With PBEsol on HSE06 bands+SOC, we obtain for lithium zinc nitride (LiZnN) (F-43m, #216) an electron mobility at 300 K (mean over directions) of 837.6 cm²/(V s) and a hole mobility at 300 K (mean over directions) of 63.54 cm²/(V s).
With PBEsol on HSE06 bands+SOC, we obtain for InAl2BN4 (P-42m, #111) (ε_biax = +1% in the (001) plane) an electron mobility at 300 K (mean over directions) of 760.9 cm²/(V s), an electron mobility at 300 K (in the strained plane, on average) of 859.8 cm²/(V s), an electron mobility at 300 K (normal to the strained plane) of 563.3 cm²/(V s), a hole mobility at 300 K (mean over directions) of 194.1 cm²/(V s), a hole mobility at 300 K (in the strained plane, on average) of 117.1 cm²/(V s) and a hole mobility at 300 K (normal to the strained plane) of 348.3 cm²/(V s).
With PBEsol on HSE06 bands+SOC, we obtain for ordered Sr0.25Ca0.75S (P4/mmm, #123) an electron mobility at 300 K (mean over directions) of 61.89 cm²/(V s), an electron mobility at 300 K (in the basal plane) of 64.06 cm²/(V s) and an electron mobility at 300 K (along c) of 57.55 cm²/(V s).
With PBEsol on HSE06 bands+SOC, we obtain for InAl2NP2 (Imm2, #44) an electron mobility at 300 K (mean over directions) of 964.8 cm²/(V s), an electron mobility at 300 K (in the strained plane, on average) of 855.0 cm²/(V s), an electron mobility at 300 K (normal to the strained plane) of 1185 cm²/(V s), a hole mobility at 300 K (mean over directions) of 82.81 cm²/(V s), a hole mobility at 300 K (in the strained plane, on average) of 97.73 cm²/(V s) and a hole mobility at 300 K (normal to the strained plane) of 52.96 cm²/(V s).
Calculations on wurtzite BeSe (P63mc) (-1.5% biaxial strain in the (11-20) plane) with PBEsol on HSE06 bands+SOC (remark: doubtful) yield an electron mobility at 300 K (mean over directions) of 238.9 cm²/(V s), an electron mobility at 300 K (in the strained plane, on average) of 99.82 cm²/(V s), an electron mobility at 300 K (normal to the strained plane) of 517.2 cm²/(V s) and a hole mobility at 300 K (normal to the strained plane) of 264.7 cm²/(V s).
Calculations on NaAlPH (P63mc) with PBEsol on HSE06 bands+SOC yield an electron mobility at 300 K (mean over directions) of 87.68 cm²/(V s), an electron mobility at 300 K (in the basal plane) of 109.0 cm²/(V s), an electron mobility at 300 K (along c) of 44.98 cm²/(V s), a hole mobility at 300 K (mean over directions) of 17.69 cm²/(V s), a hole mobility at 300 K (in the basal plane) of 16.47 cm²/(V s) and a hole mobility at 300 K (along c) of 20.13 cm²/(V s).
With PBEsol on HSE06 bands+SOC, we obtain for ordered Sc0.5In0.5N (I4_1/amd, #141) (ε_biax = +1.5% in the (001) plane) an electron mobility at 300 K (mean over directions) of 663.9 cm²/(V s), an electron mobility at 300 K (in the strained plane, on average) of 516.4 cm²/(V s), an electron mobility at 300 K (normal to the strained plane) of 959.0 cm²/(V s) and a hole mobility at 300 K (mean over directions) of 76.67 cm²/(V s).
Calculations on zinc-blende InP (F-43m, #216) ([110], [001] shear strain component = +1.2%) with PBEsol on HSE06 bands+SOC yield an electron mobility at 300 K (mean over directions) of 4051 cm²/(V s) and a hole mobility at 300 K (mean over directions) of 210.0 cm²/(V s). In the lab, unstrained InP (F-43m) shows an electron mobility of 5400 cm²/(V s) (300 K, handbook's upper value for pure samples) and a hole mobility of 150 cm²/(V s) (low-field).
With PBEsol on HSE06 bands+SOC, we obtain for Mg2Si (Fm-3m) (-1% biaxial strain in the (111) plane) an electron mobility at 300 K (mean over directions) of 572.9 cm²/(V s), an electron mobility at 300 K (in the strained plane, on average) of 504.7 cm²/(V s), an electron mobility at 300 K (normal to the strained plane) of 709.3 cm²/(V s), a hole mobility at 300 K (mean over directions) of 196.2 cm²/(V s), a hole mobility at 300 K (in the strained plane, on average) of 253.6 cm²/(V s) and a hole mobility at 300 K (normal to the strained plane) of 81.49 cm²/(V s). When unstrained Mg2Si (Fm-3m) is measured, the electron mobility is 405 cm²/(V s) (300 K) and the hole mobility is 65 cm²/(V s) (300 K, Hall mobility).
Calculations on hexagonal ZnS (uniaxially strained by +1.2% along [11-20]) with PBEsol on HSE06 bands+SOC yield an electron mobility at 300 K (mean over directions) of 428.1 cm²/(V s), an electron mobility at 300 K (along the stress) of 423.0 cm²/(V s), an electron mobility at 300 K (across the stress, on average) of 430.6 cm²/(V s), a hole mobility at 300 K (mean over directions) of 45.62 cm²/(V s), a hole mobility at 300 K (along the stress) of 31.89 cm²/(V s) and a hole mobility at 300 K (across the stress, on average) of 52.48 cm²/(V s). Experiment gives unstrained ZnS (phase not stated) an electron mobility of 180 cm²/(V s) (300 K, high purity) and a hole mobility of 10 cm²/(V s) (single crystal, 300 K).
With PBEsol on HSE06 bands+SOC, we obtain for In2BP3 (I-4m2) (-1% biaxial strain in the (001) plane) an electron mobility at 300 K (mean over directions) of 157.0 cm²/(V s), an electron mobility at 300 K (in the strained plane, on average) of 201.7 cm²/(V s), an electron mobility at 300 K (normal to the strained plane) of 67.60 cm²/(V s), a hole mobility at 300 K (mean over directions) of 288.1 cm²/(V s), a hole mobility at 300 K (in the strained plane, on average) of 286.7 cm²/(V s) and a hole mobility at 300 K (normal to the strained plane) of 290.9 cm²/(V s).
Calculations on ordered Ga0.5Al0.5N (R-3m, #166) (under 4 GPa pressure) with PBEsol on HSE06 bands+SOC yield an electron mobility at 300 K (mean over directions) of 594.0 cm²/(V s), an electron mobility at 300 K (in the basal plane) of 564.8 cm²/(V s), an electron mobility at 300 K (along c) of 652.5 cm²/(V s), a hole mobility at 300 K (mean over directions) of 44.03 cm²/(V s), a hole mobility at 300 K (in the basal plane) of 42.95 cm²/(V s) and a hole mobility at 300 K (along c) of 46.18 cm²/(V s). When Ga0.5Al0.5N (alloy, P63mc) is measured, the electron mobility is 74 cm²/(V s) (film, 4.4e+18 carriers per cm³, n-type, Si-In co-doped) and the electron mobility is 33.6 cm²/(V s) (film, doped, 1.4e+18 carriers per cm³, 295 K, Hall mobility, van der Pauw Hall effect). When Ga0.5Al0.5N (alloy, wurtzite, P63mc) is measured, the hole mobility is 2.7 cm²/(V s) (film, 2.2e+17 carriers per cm³, p-type, Mg-doped, on AlN/sapphire template).